## ZrCoAl5 in P4/mmm, #123
r²SCAN results
volume: 15.9 Å³/atom

## TeSeO4 in P21
r2SCAN+rVV10 results
volume: 14.1 Å³/atom
measured: TeSeO4 (P1): volume = 15.14 Å³/atom (diffraction)